Computed values

| formula | space group | case | functional | calculated energy band gap [eV] | experiment |
|---|---|---|---|---|---|
| In2Al4As5Bi | P3m1, No. 156 | - | hybrid DFT (HSE06) | 0.35 | - |
| AgCu2Al | P4/mmm, No. 123 | - | DFT (r2SCAN) | 0.00 | - |
| NaInHfF6 | P312 | +1% biaxial strain in the (10-10) plane | LC-ωPBE | 10.60 | - |
| ordered Ca2AsBr0.5I0.5 | R-3m, No. 166 | - | DD-r2SCANH | 2.66 | - |
| MnPtFe6 | P-6m2 | - | HSEsol | 0.00 | - |
| SrTa4O11 | P6322 | at 12 GPa | hybrid DFT (HSE06) | 5.33 | - |
| C2H12Ga2N2 | P21/c, No. 14 | +2.25% shear strain between [001] and [010] | HSE06+D3 | 6.04 | - |
| ordered KBr0.8I0.2 | C2/m, No. 12 | - | hybrid DFT (HSE06) | 4.96 | - |
| Zr3PtPdNiAl3 | P-62c, No. 190 | - | PBEsol+DMFT | 0.00 | - |
| SnCd3Se4 | I4/mmm, No. 139 | - | hybrid DFT (HSE06) | 0.00 | - |
| SnNi2AuIn2 | Cmmm, No. 65 | - | TPSS | 0.00 | - |
| ordered Cd0.5Hg0.5Se | R3m, No. 160 | - | WC | 0.00 | - |
| W2TiS6 | P-6m2 | - | LAK | 0.00 | - |
| Co5PdGe3 | Amm2, No. 38 | - | DFT (r2SCAN) | 0.00 | - |
| MgNi4Ga3 | R-3m | at 8 GPa | DFT (PBEsol) | 0.00 | - |
| Ba4PBiSe | I4mm, No. 107 | - | ωB97X | 4.40 | - |
| CaPb2S3 | I4/mmm, No. 139 | - | HSEsol | 1.44 | - |
| Na2H4InO4Cl | P4/nmm, No. 129 | - | hybrid DFT (HSE06) | 5.21 | - |
| Rb3AgH4 | Imm2, No. 44 | - | hybrid DFT (HSE06) | 3.07 | - |
| Cs2SnO2 | P-1 | - | SCAN+rVV10 | 1.74 | - |
| Mg5ZnSe3Te3 | P3m1, No. 156 | -1.5% biaxial strain in the (11-20) plane | DFT (r2SCAN) | 2.29 | - |
| perovskite rubidium calcium hydride | - | +0.8% biaxial strain in the (001) plane | HSE03 | 4.21 | - |
| CaB2F8 | P-3m1, No. 164 | +1.6% biaxial strain in the (0001) plane | mBEEF | 8.42 | - |
| ordered Pd4Te0.5Se0.5 | C2, No. 5 | +2% biaxial strain in the (001) plane | r2SCAN+rVV10 | 0.00 | - |
| ordered SrS0.2Se0.8 | Immm, No. 71 | on the lattice of Ba5SSe4 | hybrid DFT (HSE06) | 3.22 | - |
| krypton | Fm-3m, No. 225 | at 2 GPa | HSE06+D3 | 8.85 | Kr (solid) at ambient pressure: band gap = 11.6 eV (ionization to conduction band bottom) |
| MoSe2 | C2/m | +2.25% biaxial strain in the (100) plane | DFT (r2SCAN) | 0.00 | unstrained MoSe2 (2H, P63/mmc): band gap = 1.1 eV (indirect, bulk) |
| PdAgBr6 | C2/m, No. 12 | +1.5% biaxial strain in the (001) plane | r2SCAN+D3(BJ) | 0.00 | - |
| B2 iron monoaluminide | - | +3% shear strain between [001] and [110] | PBEsol+DMFT | 0.00 | unstrained FeAl (Pm-3m): band gap = 0 eV (metallic, no gap) |
| Hf2ZrSe4Te2 | Cm | at 8 GPa | r2SCAN+D3(BJ) | 0.00 | - |
| EuAuTeF | P4/nmm | - | PBEsol+U | 0.42 | - |
| L12 FePd3 | Pm-3m | - | HSEsol | 0.00 | band gap = 0 eV (a metal, no gap) |